crystal & space group & case & functional & calculated band gap [eV] & experimental value \\
\hline
Ti$_{2}$La$_{3}$N$_{3}$O$_{4}$ & I$\bar{4}$m2, tetragonal & - & DFT-PBE & 1.0 & - \\
Pt$_{3}$NaC & P6/mmm, hexagonal & using the NaPt$_{3}$B cell parameters & DFT (r2SCAN) & 0.0 & - \\
Cd$_{5}$Se$_{2}$Te$_{3}$ & I$\bar{4}$m2, tetragonal & - & DFT (LDA) & 0.3 & CdSe0.4Te0.6 (alloy): band gap 1.32 eV (minimum of gap versus composition) \\
BaNa$_{2}$Si$_{4}$ & Ima2, orthorhombic & - & DFT (LDA) & 1.0 & - \\
TiAsCl & P3m1, trigonal & +3% (0001) biaxial strain & GW (G0W0@PBE) & 1.2 & - \\
NaCl-type lithium iodide & - & under 4 GPa & DFT (r2SCAN) & 5.0 & LiI (rock salt, Fm-3m) at ambient pressure: band gap 6.1 eV (mostly low-temperature values) \\
CrMoB$_{4}$ & P6/mmm, hexagonal & uniaxial strain ε = +0.75% along [1$\bar{1}$00] & DFT-PBEsol & 0.0 & - \\
GaInN$_{2}$ & P$\bar{4}$m2, tetragonal & uniaxial strain ε = +1.5% along [001] & HSE06@PBE & 1.3 & In0.5Ga0.5N (alloy, wurtzite, P63mc): band gap 1.75 eV (film, 295 K, optical absorption) \\
Li3Cu3PAs & P3m1 & +2% uniaxial strain along [1-100] & DFT-PBEsol & 0.0 & - \\
cubic gallium antimonide & - & using the AlSb cell parameters & WC & 0.0 & unstrained GaSb (zincblende, F-43m): band gap 0.81 eV (4 K) \\
AlB2N3 & Cm & at 6 GPa & HSE06@PBE & 4.3 & - \\
CaInAs & P63/mmc & on the lattice of CaAgAs & DFT-PBEsol & 0.0 & - \\
TiMoGe4 & P2/c & - & DFT (r2SCAN) & 0.0 & - \\
AlInN$_{2}$ & P$\bar{4}$m2, tetragonal & - & GW (G0W0@PBE) & 2.1 & Al0.5In0.5N (alloy, wurtzite, P63mc): optical gap 2.56 eV (film, sputtered on sapphire, degenerate n-type 10^20-10^21 cm-3, Burstein-Moss shifted) \\
Al$_{3}$GaZn$_{2}$O$_{8}$ & Cm, monoclinic & -3% (010) biaxial strain & PBE+D4 & 2.6 & - \\
HfGeO$_{4}$ (hafnium germanate) & P$\bar{4}$m2, tetragonal & - & PBE0 & 3.1 & - \\
GeSnO4 & Cmmm & - & hybrid DFT (HSE06) & 2.8 & - \\
GeSiO4 & C2 & on the lattice of SnSiO4 & DFT-PBE & 3.7 & - \\
GaIn$_{2}$PAs$_{2}$ & P$\bar{4}$m2, tetragonal & +2% (001) biaxial strain & DFT (LDA) & 0.0 & - \\
Cd$_{4}$P$_{6}$ICl & C2, monoclinic & +1.6% biaxial strain parallel to (010), zero out-of-plane strain & PBE0@PBE & 2.5 & - \\
CdZn3O4 & Cm & -1% uniaxial strain along [100] & DFT-PBEsol & 0.3 & CdZn3O4 (alloy, P63mc): band gap 2.46 eV (film, near-band-edge luminescence) \\
rhombohedral aluminum fluoride & - & - & hybrid DFT (HSE06) & 9.9 & band gap 11.0 eV (approximate value) \\
TaTe$_{2}$ (tantalum ditelluride) & Pnma, orthorhombic & - & DFT (LDA) & 0.0 & TaTe2 (C2/m): band gap 0 eV (metallic, no gap) \\
TiSi3O8 & Cmmm & -1.6% biaxial strain in the (100) plane & r2SCANh & 3.4 & - \\
AlGaIn2N4 & P3m1 & - & HSE06@PBE & 1.5 & - \\
Ge2N2O & Cmc21 & - & DFT (r2SCAN) & 3.1 & - \\
GaInPAs & P3m1, trigonal & - & HSE06+D3(BJ) & 0.9 & - \\
PtCoFe$_{2}$B$_{2}$ & Cm, monoclinic & - & DFT-PBE & 0.0 & - \\
HfAl$_{2}$SrO$_{6}$ & P4/mmm, tetragonal & - & SCAN & 2.5 & - \\
SnSi$_{2}$O$_{6}$ & C2, monoclinic & - & DFT (LDA) & 3.4 & - \\
Pt$_{2}$VSi$_{3}$ & Pmc2$_{1}$, orthorhombic & +2.4% (001) biaxial strain & WC & 0.0 & - \\
Ga$_{3}$InTe$_{4}$ & P3m1, trigonal & - & r2SCAN+D3(BJ) & 0.4 & - \\